## orthorhombic perovskite BiInO3 (#33)
HSE results
theoretical direct band gap: 4.31 eV
theoretical band gap with SOC: 3.75 eV

## GaSiO3 (P1)
HSE results
theoretical direct band gap: 4.82 eV
ρ: 3.55 g/cm³
energy relative to competing phases: 88 meV atom⁻¹

## LaNbO6Ti (#143)
HSE results
theoretical direct band gap: 5.25 eV

## Na4O3Sn (#9)
HSE results
theoretical direct band gap: 2.77 eV
theoretical band gap with SOC: 2.62 eV

## marcasite-type As2Ru
HSE results
theoretical direct band gap: 1.55 eV

## DyNbO4 (I41/a)
r²SCAN results
remark: 4f levels left out
theoretical direct band gap: 4.53 eV
measured: DyNbO4 (C2/c): optical gap = 4.93 eV (from a fit with excitons, not a Tauc plot, at room temperature, by diffuse reflectance, on a powder)

## YAs5O14 (Pnma)
HSE results
theoretical direct band gap: 4.92 eV

## BaKO4P (#62)
HSE results
theoretical direct band gap: 6.91 eV
theoretical band gap with SOC: 6.91 eV

## Ag2HgSSnTe3 (#8)
HSE results
theoretical direct band gap: 0.53 eV

## Ag2GeHgTe4 (#82)
HSE results
theoretical direct band gap: 0.52 eV

## Zn2GaO2N (Cmc21)
HSE results
theoretical direct band gap: 2.36 eV
ρ: 5.81 g/cm³
energy relative to competing phases: 5 meV atom⁻¹

## GaPS2Se2 (#5)
HSEsol results
theoretical direct band gap: 2.93 eV
ρ: 3.74 g/cm³
energy relative to competing phases: 6 meV atom⁻¹

## Cd2InNaTe4 (#121)
HSE results
theoretical direct band gap: 1.76 eV

## CdLi2SiTe4 (#121)
HSE results
theoretical direct band gap: 2.09 eV

## Cd3STe2 (#36)
HSE results
theoretical direct band gap: 1.75 eV

## CaSb2Sr2 (#72)
HSE results
theoretical direct band gap: 1.84 eV